{"formula": "Hf2Si (dihafnium silicide)", "sg": "I4/mcm", "case": "[100] axis strained by +3%, remaining dimensions unchanged", "xc": "OFR2", "electronic DOS in a window of about ±0.2 eV centered on the Fermi energy [states/eV per atom]": 0.400, "E(ε) − E(0) [meV per atom]": 12.87, "uniaxial stress (tension positive) [GPa]": 7.580}
{"formula": "ZnRu2V", "sg": "Fm-3m", "xc": "HSE06", "electronic DOS in a window of about ±0.2 eV centered on the Fermi energy [states/eV per atom]": 0.630, "⟨v_F⟩ [10⁵ m/s]": 4.358, "Voigt–Reuss–Hill shear modulus [GPa]": 103.6, "aggregate Young's modulus Y (VRH) [GPa]": 274.1, "elastic stiffness coefficient c11 [GPa]": 354.7, "elastic stiffness coefficient c12 [GPa]": 208.7}
{"formula": "PbSn4", "sg": "P-3m1", "xc": "PBEsol+D3", "electronic DOS in a window of about ±0.2 eV centered on the Fermi energy [states/eV per atom]": 0.514}
{"formula": "D1a Ni4Mo", "case": "[110] axis strained by +1.5%, remaining dimensions unchanged", "xc": "PBEsol", "electronic DOS in a window of about ±0.2 eV centered on the Fermi energy [states/eV per atom]": 1.034, "E(ε) − E(0) [meV per atom]": 2.733, "uniaxial stress (tension positive) [GPa]": 5.505}
{"formula": "GaFe5V4", "sg": "P4/mmm", "xc": "WC", "electronic DOS in a window of about ±0.2 eV centered on the Fermi energy [states/eV per atom]": 1.084, "spin polarisation in the vicinity of the Fermi level [%]": 60.07, "highest spin moment of any atom [Bohr magnetons]": 0.951}
{"formula": "Sn2Hg2Sr3", "sg": "Immm", "case": "constrained to the Sr3Zn2Sn2 lattice", "xc": "AM05", "electronic DOS in a window of about ±0.2 eV centered on the Fermi energy [states/eV per atom]": 0.464}
{"formula": "GeWS2Se2", "sg": "P-3m1", "xc": "rev-vdW-DF2", "electronic DOS in a window of about ±0.2 eV centered on the Fermi energy [states/eV per atom]": 0.224}
{"formula": "CoIr2W", "sg": "Amm2", "xc": "PBEsol", "electronic DOS in a window of about ±0.2 eV centered on the Fermi energy [states/eV per atom]": 0.667, "spin polarisation in the vicinity of the Fermi level [%]": 2.46, "Voigt–Reuss–Hill shear modulus [GPa]": 184.3, "aggregate Young's modulus Y (VRH) [GPa]": 470.5, "highest spin moment of any atom [Bohr magnetons]": 0.536, "Poisson's ratio from the Hill-averaged bulk and shear moduli": 0.276}
{"formula": "Ge3Sn4C3", "sg": "R3m", "case": "at 5 GPa", "xc": "r2SCAN", "electronic DOS in a window of about ±0.2 eV centered on the Fermi energy [states/eV per atom]": 0.263}
{"formula": "W4Zr5", "sg": "I4/mmm", "case": "constrained to the Nb5W4 lattice", "xc": "BEEF-vdW", "electronic DOS in a window of about ±0.2 eV centered on the Fermi energy [states/eV per atom]": 1.228}
{"formula": "Ni2CoHf3Si3", "sg": "P3m1", "case": "[0001] axis strained by +4.5%, remaining dimensions unchanged", "xc": "PBEsol", "electronic DOS in a window of about ±0.2 eV centered on the Fermi energy [states/eV per atom]": 0.665, "E(ε) − E(0) [meV per atom]": 19.73, "uniaxial stress (tension positive) [GPa]": 8.272}
{"formula": "FeAl (iron monoaluminide)", "sg": "Pm-3m", "xc": "AM05", "electronic DOS in a window of about ±0.2 eV centered on the Fermi energy [states/eV per atom]": 1.138, "⟨v_F⟩ [10⁵ m/s]": 3.115, "spin polarisation in the vicinity of the Fermi level [%]": -71.55, "highest spin moment of any atom [Bohr magnetons]": 0.700, "experiment": "ordered moment = 0 μB (for Fe)"}